Simulation summary

[r2SCAN] LuSe in P63/mmc, hexagonal (remark: doubtful: it includes the strain energy of another functional's geometry): heat of formation = -1.77 eV per atom
[PBE+D3] PbBi in Pm-3m, cubic: cell volume per atom = 32.0 A^3/atom
[SevenNet-l3i5 (machine-learned potential)] MnP-type CoAs, +1.5% biaxial strain in the (001) plane: energy relative to the unstrained structure = 3.358 meV per atom, average of the two in-plane principal stresses (tension taken as positive) = 2.675 GPa
[PBE] W3S4Se2, two-dimensional (2D) nanosheet (remark: doubtful): electron affinity = 3.34 eV
[HSEsol] MnAl2Te4 in I-42m, tetragonal, +5.4% shear strain between [001] and [100]: net spin moment = 0.00 μ_B/atom
[HSE06] CdAs2SnS6, two-dimensional (2D) nanosheet: calculated lowest direct band-gap energy E_dir = 2.305 eV
[r2SCAN] SnCdSe2, two-dimensional (2D) nanosheet, +0.75% uniaxial strain along a shortest lattice vector: a-axis length = 4.057 Å, unit-cell edge length b = 11.19 Å, nearest-neighbor distance averaged over all atoms = 2.631 Å, thickness d from the bottommost to the topmost atom = 3.361 Å, distance from selenium to the closest atom in its first coordination shell = 2.604 Å, longest Se–neighbour distance in the first coordination sphere = 2.828 Å
[rev-vdW-DF2] AlB3N3P in Imm2: average electron effective mass = 0.55 m₀
[PET-OMAD-S (machine-learned potential)] Sr3HfTiO7 in I4mm, +1% biaxial strain in the (110) plane: cell volume per atom = 13.8 A^3/atom
[PBE+D3(BJ)] CuPt-ordered GaAlAs2 in R3m, -1% biaxial strain in the (0001) plane: energy relative to the unstrained structure = 2.264 meV per atom, average of the two in-plane principal stresses (tension taken as positive) = -1.620 GPa
[PBE] ZnSiN2 in R3m, rhombohedral: C13 = 80.68 GPa, C33 = 340.9 GPa, C44 = 74.71 GPa, Voigt-Reuss-Hill Poisson ratio ν_VRH = 0.273, polycrystalline longitudinal elastic wave velocity v_l = 7.842 km/s, polycrystalline transverse sound velocity = 4.385 km/s
[PBEsol] rutile FeF2 in P42/mnm, tetragonal: cell volume per atom = 12.0 A^3/atom [expt.: volume = 12.17 Å³/atom (diffraction)]
[PBE] HfTi2TaN4 in P3m1, trigonal, +3.6% shear strain between [0001] and [1-100]: nearest-neighbor distance averaged over all atoms = 2.144 Å, distance from hafnium to the closest atom in its first coordination shell = 2.190 Å, longest Hf–neighbour distance in the first coordination sphere = 2.280 Å
[PBEsol] Ta2Nb3As5 in C2/m: heat of formation = -0.27 eV per atom
[PBE] GeSiS4 in I-4, tetragonal, +3.6% uniaxial strain along [110], other dimensions held: energy relative to the unstrained structure = 3.145 meV per atom, stress along the uniaxial loading direction (positive for tension) = 1.107 GPa
[r2SCAN] Na4Ag4SeSTe2 in I4mm, tetragonal, +3.6% biaxial strain in the (001) plane: cell volume per atom = 24.0 A^3/atom
[r2SCAN] Mg2SSe in P4/mmm, tetragonal: lowest optical-branch frequency at the BZ center (negative for an imaginary mode) = 106.3 1/cm
[PBEsol] zircon-type LuVO4 in I41/amd: heat of formation = -3.15 eV per atom
[SevenNet-l3i5 (machine-learned potential)] YGe2NbO8 in I-4, tetragonal: C44 = 44.15 GPa, Voigt-Reuss-Hill Poisson ratio ν_VRH = 0.345, polycrystalline longitudinal elastic wave velocity v_l = 6.912 km/s, polycrystalline transverse sound velocity = 3.363 km/s, θ_D from elastic constants = 505.8 K
[r2SCAN] Zr2CN in C2/m, monoclinic, +3.6% biaxial strain in the (001) plane, other dimensions held: average DOS within approximately ±0.2 eV of the Fermi level = 0.263 states/eV per atom, energy relative to the unstrained structure = 55.75 meV per atom, average of the two in-plane principal stresses (tension taken as positive) = 18.18 GPa
[r2SCAN] WSeTe in P63mc (remark: doubtful: it includes the strain energy of another functional's geometry): heat of formation = -0.32 eV per atom
[PBE] Cs2AuGaCl6 in Fm-3m, cubic: cell volume per atom = 28.2 A^3/atom
[PBEsol] Co2ZrPt2 in I4/mmm: DOS at E_F = 0.817 states/eV per atom, spin polarization near E_F = -46.16 %, maximum local spin moment = 1.631 μB
[PBEsol] InGaAs2 in Pmm2, orthorhombic: energy difference ΔE with respect to the Pmn21 ordered configuration = 6.596 meV per atom
[PBE] orthorhombic tridymite (SiO2) in C2221, +1% biaxial strain in the (001) plane: cell volume per atom = 16.0 A^3/atom [expt.: unstrained SiO2 (C2221): volume = 15.08 Å³/atom (diffraction)]
[PBE] AlB5P6 in Cm, monoclinic, +1.6% uniaxial strain along [100], other dimensions held (remark: doubtful): average electron effective mass = 0.34 m₀
[r2SCAN] Ag3Sn in Pm-3m: cell volume per atom = 18.8 A^3/atom [expt.: Ag3Sn (Pmmn): volume = 18.49 Å³/atom (diffraction)]
[PBEsol] InSbSe3, two-dimensional (2D) nanosheet, on the lattice of BiSbSe3: lowest optical-branch frequency at the BZ center (negative for an imaginary mode) = 32.74 1/cm
[PBEsol] SnSb in P4/mmm, tetragonal, +0.75% uniaxial strain along [110]: average DOS within approximately ±0.2 eV of the Fermi level = 0.569 states/eV per atom
[PBEsol] AgAlS2 in P3m1, trigonal, -1% uniaxial strain along [1-100]: a-axis length = 3.472 Å, length of lattice vector c = 6.767 Å, ρ = 4.646 g cm⁻³, nearest-neighbor distance averaged over all atoms = 2.387 Å, distance from silver to the closest atom in its first coordination shell = 2.389 Å, longest Ag–neighbour distance in the first coordination sphere = 2.662 Å [expt.: unstrained AgAlS2 (chalcopyrite, I-42d): density = 3.94 g/cm³; unstrained AgAlS2 (P3m1): a = 3.5, c = 6.84 Å (diffraction)]
[HSE06@PBE] AgSbO2 in C2/m, monoclinic: calculated lowest direct band-gap energy E_dir = 2.730 eV
[PBE] orthorhombic LaLuO3: hole effective mass m_h* harmonically averaged over directions = 1.047 m₀